Calculated properties

Formula, Symmetry, System, Functional, Result, measured
WMo₂ReS₈, -, "freestanding sheet, -2% uniaxial strain along a shortest lattice vector", r2SCAN, lattice parameter along the a axis 3.177 angstrom; lattice parameter b 11.12 angstrom; nearest-neighbor distance averaged over all atoms 2.393 angstrom; vertical height h between the lowest and highest atoms 3.108 angstrom; minimum first-shell distance around S 2.382 angstrom; longest center-to-vertex distance in the S coordination polyhedron 2.415 angstrom, -
CdAg₃, #194, -, r2SCAN, lattice parameter along the a axis 5.861 angstrom; lattice parameter c 4.832 angstrom; theoretical density 10.07 g/cm³; nearest-neighbor distance averaged over all atoms 2.913 angstrom; minimum first-shell distance around Ag 2.907 angstrom; longest center-to-vertex distance in the Ag coordination polyhedron 2.957 angstrom, -
Ge₅C₇, #8, -2.4% biaxial strain in the (001) plane, r2SCAN, lattice parameter along the a axis 10.19 angstrom; lattice parameter b 2.929 angstrom; lattice parameter c 9.426 angstrom; theoretical density 5.704 g/cm³; nearest-neighbor distance averaged over all atoms 1.761 angstrom; minimum first-shell distance around C 1.570 angstrom, -
defect pyrochlore NaTaO₃, -, -, r2SCAN, lattice parameter along the a axis 10.41 angstrom; theoretical density 5.924 g/cm³; nearest-neighbor distance averaged over all atoms 2.109 angstrom, NaTaO3 (Pnma): density 7.127 g/cm³ (single crystal)
AgIn₂F₇, #166, -, r2SCAN, lattice parameter along the a axis 3.812 angstrom; lattice parameter c 31.78 angstrom; theoretical density 5.859 g/cm³; nearest-neighbor distance averaged over all atoms 2.181 angstrom, -
Cr₄Ge₂CN, #164, spins ferromagnetic, r2SCAN, lattice parameter along the a axis 2.975 angstrom; lattice parameter c 12.32 angstrom; theoretical density 6.668 g/cm³; nearest-neighbor distance averaged over all atoms 2.183 angstrom, -
CF₃I, #64, at 0.5 GPa, r²SCAN+D3(BJ), lattice parameter along the a axis 6.937 angstrom; lattice parameter b 5.699 angstrom; lattice parameter c 19.48 angstrom; theoretical density 3.379 g/cm³; nearest-neighbor distance averaged over all atoms 1.496 angstrom; minimum first-shell distance around C 1.328 angstrom, "CF3I (Cmce): a = 7.535, b = 5.849, c = 19.323 Å (130 K, high-resolution neutron powder diffraction, on the paper's own axes)"
W3Pd2, I4/mmm, +3% biaxial strain in the (110) plane, r2SCAN, lattice parameter along the a axis 2.671 angstrom; lattice parameter c 21.66 angstrom; theoretical density 16.48 g/cm³; nearest-neighbor distance averaged over all atoms 2.671 angstrom; minimum first-shell distance around Pd 2.671 angstrom; longest center-to-vertex distance in the Pd coordination polyhedron 2.921 angstrom, -